Calculated properties

At the PBEsol level, triclinic MgLi₂SiSe₃S (P1) (at the lattice parameters of Li₂MgGeSe₃S) shows a lowest zone-center optical phonon frequency (negative if imaginary) of 70.11 cm⁻¹, an average high-frequency dielectric constant of 4.785 and a directionally averaged long-wavelength refractive index of 2.187.
According to PBEsol, tetragonal NiPd₂RuGe₂ (P4̄m2) (+1.5% [001] uniaxial strain) has a mean atomic volume of 14.2 Å3/atom.
At the r2SCAN level, orthorhombic In₄TlBr₅ (Immm) (remark: doubtful) shows a harmonic mean of the directional hole effective masses of 0.342 m₀.
At the PBEsol level, tetragonal CuHfGeSi (P4/nmm) shows a lowest zone-center optical phonon frequency (negative if imaginary) of 101.1 cm⁻¹, a basal-plane ρ_e-ph at room temperature of 16.42 μΩ-cm, a ρ_ph(300 K) along c of 27.89 μΩ-cm, an EPC constant λ of 0.415 and an electronic mean free path at room temperature of 7.831 nm.
At the HSE06 level, tetragonal ScY₂MgAs (P4/mmm) shows an incompressibility of 57 GPa.
According to r2SCAN, tetragonal CdSiN₂ (I4̄2d) has a cell length a of 4.801 Å, a c-axis length of 8.165 Å, a mass per unit volume of 5.947 g/cm³, an avg. NN distance r_NN of 1.880 Å, a shortest Cd–neighbor distance in the first coordination shell of 2.279 Å and a first-shell Cd bond distance (max.) of 2.279 Å.
According to PBEsol, orthorhombic Ga₅Hf₃ (Pmmm) has an incompressibility of 116 GPa.
According to LDA, fluorite-type CoSi2 (Fm-3m) has a mean atomic volume of 12.2 Å3/atom. In the lab, CoSi2 (Fm-3m) shows a volume of 12.87 Å³/atom (diffraction).
At the r2SCAN+SOC level, SrIn2 (I41/amd) shows a N(E) within ~0.2 eV of E_F of 0.540 states/eV per atom.
According to r2SCAN, monoclinic PbBaS₂ (Pm) (at the lattice parameters of BaSnS₂) has an avg. NN distance r_NN of 2.774 Å and an average distance from the Pb site to its 3 nearest neighbors of 2.727 Å.
According to r2SCAN+rVV10, tetragonal BeC₂ (beryllium acetylide) (P4₂/mnm) (remark: doubtful: two programs disagree under rev-vdW-DF2) has a c-axis length of 5.135 Å.
At the LDA level, ε-cobalt monosilicide (+2.4% [110] uniaxial strain) shows a mean atomic volume of 10.5 Å3/atom.
According to PET-OMat-S (machine-learned potential), orthorhombic Al₃Co₆Cr₂V (Immm) has a ΔH_f of -0.32 eV/atom.
At the DD-r2SCANH level, rhombohedral AlGa₃PAs₃ (R3m) (-1.2% isotropic strain within the (112̄0) plane) shows a calculated energy gap of 1.94 eV.
At the MACE-MPA-0 (machine-learned potential) level, cubic CuNi₄Sc (F4̄3m) (pressure: 4 GPa) (remark: without LO-TO splitting) shows a maximum zone-center phonon frequency (no LO-TO splitting) of 357 cm⁻¹.
According to r2SCAN, cubic CoFe₂Ge (F4̄3m) (remark: without LO-TO splitting) has a maximum zone-center phonon frequency (no LO-TO splitting) of 271 cm⁻¹.